We ran r²SCAN+rVV10 on alpha-Ta2C in P-3m1 and found that its cell volume per atom is 13.7 Å3/atom. When Ta2C (P-3m1) is measured, the volume is 13.77 Å³/atom (293 K, diffraction).
We ran the study of a defect in HSE06 (with r²SCAN's lattice and size correction) on Mo on Sn's site in Ti7Sn3O20 in Cmmm and found that its E$_C$ − E$_D$ (HSE06) is 0.72 eV and its HSE06 ionization energy of the deepest defect level, measured from the nearer band edge is 1.20 eV.
When Ga$_2$Sr$_3$As$_4$ in #15 is calculated with DFT-HSE06, the cell volume per atom is 27.2 Å3/atom.
When GaHfPd$_2$(331) surface in #225 is calculated with DFT-r2SCAN, the surface energy is 1.65 J/m².
We ran DFT-r2SCAN on Al$_3$CoHf$_2$(11$\bar{2}$1) surface in #194 and found that its surface energy is 2.07 J/m².
We ran the study of adsorption in BEEF-vdW (on RPBE's structures) on the (10-1) surface of Hf6N5 in C2/m and found that its Bayesian error estimate σ for the adsorption energy of hydrogen (BEEF-vdW) is 0.14 eV.
We ran DFT-r2SCAN on InLi$_2$ in #63 and found that its volumetric mass density is 3.83 g/cc, its formation energy with respect to competing phases is -11 meV per atom, its cohesive energy E$_c$ is 2.21 eV atom⁻¹ and its density of states at the Fermi level is 0.25 per eV per atom.
We ran DFT-r2SCAN on TiMoS3 in P21/m and found that its calculated band gap is 0.00 eV.
We ran the study of a defect (r²SCAN+rVV10, against HSE06's band edges) on interstitial Li in HoSeBr in Pmmn and found that its defect formation energy at mid-gap under the most favorable growth conditions is -0.67 eV and its interstitial E$_f$ at E$_F$ = E$_g$/2 (elemental chemical potential) is -1.87 eV.
We ran DFT-HSE06 on B20 AlPt and found that its calculated band gap is 0.00 eV. Measurements on it find a band gap of 0 eV (cubic chiral B20 (FeSi type), metallic, no gap).
We ran DFT-r2SCAN on 1H-AlCaSi(10$\bar{1}$1) surface in #187 (remark: on the Al side of (10−11), next to Al) and found that its r2SCAN energy of H$_2$ fragments coadsorbed on neighboring sites is -1.17 eV.
We ran DFT-HSE06 on BiSmOS$_2$ in #129 (remark: 4f levels left out) and found that its calculated band gap is 1.15 eV.
We ran r²SCAN linear response on full-Heusler TiCo$_2$Ge (transition: Curie) and found that its T$_C$^MFA (linear response) is 893 K, its θ$_{CW}$ (linear response) is 893 K, its magnon bandwidth from linear-response theory is 1006 meV and its magnon stiffness (linear response) is 825 meV Å².
We ran DFT-r2SCAN on Sn$_6$Fe$_6$Tm in #191 and found that its cell volume per atom is 17.4 Å3/atom.
We ran RPA, on RPBE's structures on PdNi$_2$(103) surface in #139 and found that its ΔE_H* (RPA) is -0.41 eV.
We ran PET-MAD, by classical dynamics on Pt$_3$NaSi$_2$ in #44 (temperature: 1200) and found that its mean linear thermal expansion coefficient from 300 to 1200 K by molecular dynamics with a universal interatomic potential is 17.9 ppm/K.